DFT results

Calculations on Hg2Zn3Se4Te (R3m) (at 4 GPa) with r²SCAN yield a V/N of 25 Å³/atom. With r²SCAN, we obtain for Cd2Mn2SeTe3 (P3m1) a V/N of 32 Å³/atom. Calculations on C5H5BrClN (No. 29) (1.5 GPa) with HSE06+D3(BJ) yield a V/N of 11 Å³/atom. Experimentally, C5H5BrClN (Pca21) at ambient pressure has a volume of 12.89 Å³/atom (297 K, diffraction). Calculations on La2Ru2CPb2 (No. 12) (0.5 GPa) with GGA-PBEsol yield a V/N of 22 Å³/atom. With PET-MAD-S 1.6 (machine-learned potential), we obtain for Ba3Ge4 (No. 65) (-1% (001) biaxial strain) a V/N of 31 Å³/atom. Experiment gives unstrained Ba3Ge4 (Cmmm) a volume of 31.12 Å³/atom (diffraction). With GGA-PBEsol, we obtain for Zr3CuP (No. 63) a V/N of 19 Å³/atom. With GGA-PBEsol, we obtain for HgCoS2 (No. 166) a V/N of 18 Å³/atom. With r²SCAN, we obtain for SiAs2O7 (No. 176) a V/N of 13 Å³/atom. With LDA, we obtain for Ag2In4BiSbSe4 (C222) a V/N of 30 Å³/atom. Calculations on ScInSi2 (No. 164) with N12 yield a V/N of 19 Å³/atom. Calculations on La6In2AlGe (No. 22) with r²SCAN+SOC yield a V/N of 31 Å³/atom. With GGA-PBEsol, we obtain for SrLiAs (P63/mmc) a V/N of 23 Å³/atom. Experimentally, SrLiAs (Pnma) has a volume of 23.13 Å³/atom (295 K, diffraction). With PET-OMat-S (machine-learned potential), we obtain for MnFe3Co3Pt (No. 99) (-2% (001) biaxial strain) (remark: not the ground state) a V/N of 12 Å³/atom. Calculations on W4ReMo3Sn4 (No. 38) (-1.5% (100) biaxial strain) with HSE yield a V/N of 18 Å³/atom. With PBEsol+D3(BJ), we obtain for RbCuF6 (No. 148) a V/N of 14 Å³/atom. With GGA-PBEsol, we obtain for MoAs2 (No. 12) (+1% (010) biaxial strain) a V/N of 17 Å³/atom. In the lab, unstrained MoAs2 (C2) shows a volume of 16.77 Å³/atom (diffraction).